* Ca2N in R-3m, at 1.5 GPa: MS2 DOS near EF (about ±0.2 eV) 0.307 states/eV per atom, mean Fermi velocity ⟨vF⟩ 4.510 10⁵ m/s
* NbMo2N3 in P-6, at the lattice parameters of Ta2NbN3: DFT (PBEsol) DOS near EF (about ±0.2 eV) 0.832 states/eV per atom
* alpha-Sn: DFT (PBEsol) DOS near EF (about ±0.2 eV) 0.069 states/eV per atom, isotropic shear modulus μ (Hill approximation) 22.05 GPa, modulus of elasticity (Hill average) 56.29 GPa, C11 62.37 GPa, C12 31.70 GPa, C44 28.14 GPa [measured: C11 = 69 GPa (gray tin, 300 K), C12 = 29.3 GPa (gray tin), C44 = 36.2 GPa (gray tin, 300 K); Sn (I41/amd): Young's modulus = 50 GPa; Sn (tetragonal, I41/amd): shear modulus = 18 GPa (298 K)]
* Hf3Zr4Sn in Pmm2: r²SCAN+rVV10 DOS near EF (about ±0.2 eV) 0.879 states/eV per atom